Calculated properties

* Fe₂Pt₂PdMn₂Ni in C2/m, no. 12: PET-OMat-S (machine-learned potential) V/N 13.7 Å³ per atom
* YMn3Al3GaO12 in R-3: SevenNet-0 (machine-learned potential) (remark: not the ground state) V/N 9.7 Å³ per atom
* MgCd3Zn2Te5Se in Cm: MACE-MPA-0 (machine-learned potential) V/N 33.0 Å³ per atom
* Nb₂WSi₄Ge₂ in C2, no. 5: DFT (PBEsol) V/N 14.5 Å³ per atom
* TaFeAs in P-62m, no. 189: DFT (r2SCAN) (remark: doubtful: it relaxed to a cell whose proportions differ from the given one's by over 8%) V/N 14.4 Å³ per atom
* YAuSi in Cmc2₁, no. 36: PET-OMAD-S (machine-learned potential) V/N 20.1 Å³ per atom [measured: YAuSi (P63mc): volume = 20.03 Å³/atom (diffraction)]
* Ta₅Ru in C2/m, no. 12: DFT (PBEsol) V/N 16.8 Å³ per atom
* Ti₂WNi in Cmmm, no. 65: EAM (force field) V/N 15.6 Å³ per atom
* SrCu₄Sn₂ in I4/mcm, no. 140: DFT (PBEsol) V/N 18.1 Å³ per atom
* In₃PAs₂ in Pm, no. 6: DFT (PBEsol) V/N 27.3 Å³ per atom
* ScZrFeSi₂ in C2/m, no. 12: DFT (PBEsol) V/N 15.6 Å³ per atom
* Ru₃Pd₄ in C2/m, no. 12: hybrid DFT (HSE06) V/N 14.1 Å³ per atom